SevenNet-0 (machine-learned potential) run on In2GeSiO7 (No. 6) finished: volume per atom = 12.7 Å^3/atom
PET-OMat-S (machine-learned potential) run on NbMoPt6 (No. 187), uniaxial [0001] strain of -1% finished: volume per atom = 15.7 Å^3/atom
GGA-PBE run on Ga5AlAs6 (No. 8), (001)-plane biaxial strain: +1.5% finished: volume per atom = 24.5 Å^3/atom
r2SCAN+rVV10 run on ReAg2Cl6 (R-3) (remark: not the ground state) finished: volume per atom = 22.5 Å^3/atom [lab value: volume 23.19 Å³/atom (293 K, diffraction)]
GFN1-xTB (tight binding) run on MoSSe (No. 156), (0001)-plane biaxial strain: -1.5% (remark: doubtful: it relaxed to a cell whose proportions differ from the given one's by over 8%) finished: volume per atom = 18.5 Å^3/atom
PBE+D3 run on PbBi (No. 123) finished: volume per atom = 32.0 Å^3/atom
GGA-PBE run on TiWC (No. 156) finished: volume per atom = 12.6 Å^3/atom
GGA-PBEsol run on MgSnN2 (R3m), +3% biaxial strain in the (11-20) plane finished: volume per atom = 14.7 Å^3/atom
PBE+D3(BJ) run on AuGaS2 (P-6m2) finished: volume per atom = 22.9 Å^3/atom
PET-MAD-S 1.6 (machine-learned potential) run on ordered Zr0.5Hf0.5S2 (No. 115) finished: volume per atom = 20.9 Å^3/atom
MACE-MPA-0 (machine-learned potential) run on PtPd2Ni3Si3 (No. 6), (001)-plane biaxial strain: -2% finished: volume per atom = 12.9 Å^3/atom
GGA-PBE run on merenskyite (PdTe2), pressurized to 6 GPa finished: volume per atom = 23.1 Å^3/atom [lab value: PdTe2 (P-3m1) at ambient pressure: volume 23.90 Å³/atom (113 K, diffraction)]
PBE+D3(BJ) run on Ti2V2S7Se (No. 6) finished: volume per atom = 17.7 Å^3/atom
PET-MAD-S 1.6 (machine-learned potential) run on ordered GaSb0.25As0.75 (No. 215) finished: volume per atom = 24.3 Å^3/atom
GFN1-xTB (tight binding) run on B6N5As (No. 8) finished: volume per atom = 7.2 Å^3/atom
r²SCAN run on WS2 (No. 227) finished: volume per atom = 17.6 Å^3/atom [lab value: WS2 (R3m): volume 17.74 Å³/atom (diffraction)]
GGA-PBE run on CuBiS2 (No. 160) finished: volume per atom = 24.1 Å^3/atom [lab value: CuBiS2 (Pnma): volume 21.81 Å³/atom (diffraction)]
GGA-PBEsol run on NaBa3N (No. 194), (10-10)-plane biaxial strain: -3% finished: volume per atom = 40.0 Å^3/atom
GGA-PBEsol run on NiFe9 (No. 187) finished: volume per atom = 9.9 Å^3/atom
PET-OMat-S (machine-learned potential) run on Y2O3 (No. 167), (11-20)-plane biaxial strain: -0.8% finished: volume per atom = 14.6 Å^3/atom [lab value: unstrained Y2O3 (Ia-3): volume 14.90 Å³/atom (295 K, diffraction)]
GGA-PBEsol run on ZrVO4 (No. 26) finished: volume per atom = 17.4 Å^3/atom
GGA-PBEsol run on Hf2ZrCN2 (No. 164) finished: volume per atom = 11.8 Å^3/atom
PBE+D3(BJ) run on MgCdNF (No. 156), pressurized to 3 GPa finished: volume per atom = 14.8 Å^3/atom
MACE-MPA-0 (machine-learned potential) run on Ca2TiSnO6 (No. 87) finished: volume per atom = 12.2 Å^3/atom